Q: What does PBE0@PBE give for a sheet of BiSbTe3?
A: The calculated minimum direct band gap is 2.005 eV.

Q: What does r2SCAN give for Dion–Jacobson layered perovskite CsLaNb$_{2}$O$_{7}$?
A: The orientationally averaged effective hole mass (harmonic average) is 1.553 m0.

Task: estimate the PBE result for Li$_{5}$SbO$_{5}$ (space group No. 12).
Answer: V/N 10.3 Å³ per atom
As measured, Li5SbO5 (C2/m) has a volume of 9.64 Å³/atom (diffraction).

Q: What does r2SCAN give for MoP2 (space group P63/mmc)?
A: The ΔE$_{f}$ is 0.35 eV/atom.

Task: estimate the r2SCAN+D3(BJ) result for SnGe5Si2 (space group P3m1).
Answer: calculated E$_{gap}$ 0.00 eV

Task: estimate the PBE+D3(BJ) result for TaNbW$_{2}$S$_{8}$ (space group No. 25).
Answer: first-shell Nb bond distance (max.) 2.465 angstrom

Task: estimate the GW (G0W0@PBE) result for cubic HfO$_{2}$ (space group No. 225).
Answer: calculated E$_{gap}$ 5.09 eV
When HfO2 (amorphous) is measured, the band gap is 5.7 eV (electron energy loss spectroscopy).

Task: estimate the PBE result for NiAs-type FeTe (remark: doubtful).
Answer: density of electronic states g(E) within roughly 0.2 eV on either side of the Fermi level 1.357 states/eV per atom and average Fermi velocity 2.457 10⁵ m/s

Q: What does PBEsol give for Zr$_{2}$Mo$_{2}$C$_{3}$Si (space group No. 186)?
A: The c$_{33}$ is 363.2 GPa, the c$_{44}$ is 193.0 GPa, the VRH Poisson's ratio is 0.248, the isotropic aggregate V$_{P}$ is 7.722 km/s, the speed of sound (shear waves, polycrystal) is 4.468 km/s and the Debye characteristic temperature from elastic data is 634.5 K.

Q: What does SevenNet-l3i5 (machine-learned potential) give for TaNb$_{3}$S$_{8}$ (space group No. 12) (at 5 GPa)?
A: The V/N is 19.0 Å³ per atom.

Q: What does PBEsol give for CaMnC2O6 (space group R-3) (on the lattice of CaMgC2O6)?
A: The conduction-band effective mass is 1.67 m0.

Task: estimate the PBE result for PdCo$_{2}$NiO$_{4}$ (space group No. 10) (-0.75% biaxial strain in the (100) plane).
Answer: E$_{strained}$ − E$_{unstrained}$ 1.459 meV/atom and mean in-plane stress σ$_{∥}$ (positive = tensile) -2.928 GPa

Task: estimate the r2SCAN+rVV10 result for rock-salt RbCl.
Answer: VRH Poisson's ratio 0.304, isotropic aggregate V$_{P}$ 3.287 km/s, speed of sound (shear waves, polycrystal) 1.746 km/s and Debye characteristic temperature from elastic data 177.3 K
As measured, RbCl (Fm-3m) has a Poisson's ratio of 0.297 (rock salt, 295 K, Hill average from single-crystal stiffnesses, ultrasonic pulse), a longitudinal speed of sound of 3.093 km/s (NaCl structure, polycrystal, derived from elastic constants and density, VRH average), a transverse speed of sound of 1.62 km/s (B1, polycrystal) and a Debye temperature of 168.9 K (from elastic constants, ultrasonic elastic constants at low temperature).

Q: What does PBE give for Ni$_{2}$GaAs (space group No. 31) (-1% uniaxial strain along [010])?
A: The V/N is 13.8 Å³ per atom.

Q: What does r2SCAN give for Ag$_{3}$Cu$_{3}$Sn$_{2}$ (space group No. 187) (+1.2% uniaxial strain along [1-100])?
A: The cell length a is 5.890 angstrom, the lattice parameter c is 4.470 angstrom, the ρ$_{calc}$ is 9.364 g/cm³, the ⟨d$_{NN}$⟩ is 2.785 angstrom, the shortest center-to-vertex distance in the Sn coordination polyhedron is 2.827 angstrom and the first-shell Sn bond distance (max.) is 2.948 angstrom.

Task: estimate the LDA result for AuBiAsI (space group R3m) (remark: doubtful: the gap is so narrow that the bands may be crossed or inverted).
Answer: calculated E$_{gap}$ 0.07 eV

Q: What does LDA give for Ga3As2N5 (space group I-4m2)?
A: The density of electronic states g(E) within roughly 0.2 eV on either side of the Fermi level is 0.337 states/eV per atom.

Task: estimate the LDA result for orthorhombic SiS2 (space group Ibam).
Answer: orientationally averaged effective hole mass (harmonic average) 1.463 m0

Task: estimate the RPBE result for Ti$_{2}$NbVO$_{8}$ (space group No. 35) (at 6 GPa).
Answer: total magnetic moment per atom 0.16 μB per atom

Task: estimate the HSE06 result for a two-dimensional crystal of VSeTe.
Answer: maximum local spin moment 1.376 μB

Q: What does PET-MAD-S 1.6 (machine-learned potential) give for Al2Cu (space group I4/mmm) (+2% uniaxial strain along [100], other dimensions held)?
A: The E$_{strained}$ − E$_{unstrained}$ is 2.703 meV/atom and the applied uniaxial stress (σ > 0 for tension) is 2.974 GPa.

Task: estimate the PBE result for CoCu$_{2}$Al (space group No. 65).
Answer: calculated E$_{gap}$ 0.00 eV

Q: What does rev-vdW-DF2 give for WZrS$_{3}$Se (space group No. 156)?
A: The cell length a is 3.473 angstrom, the lattice parameter c is 11.95 angstrom, the ρ$_{calc}$ is 5.991 g/cm³ and the ⟨d$_{NN}$⟩ is 2.516 angstrom.

Task: estimate the GFN1-xTB (tight binding) result for LiPt$_{7}$ (space group No. 225) (-0.8% uniaxial strain along [110]).
Answer: V/N 15.6 Å³ per atom
Measurements on unstrained LiPt7 (Fm-3m) find a volume of 14.41 Å³/atom (diffraction).